Zn2SiO4 (I-42d)
functional: PBE
lattice parameter along the a axis: 7.123 Å
c lattice constant: 6.518 Å
mass per unit volume: 4.476 g/cm³
avg. NN distance r_NN: 1.751 Å
observed: a = 7.007, c = 6.464 Å (diffraction structure refinement); Zn2SiO4 (willemite, R-3): density = 4 g/cm³ (specific gravity of mineral)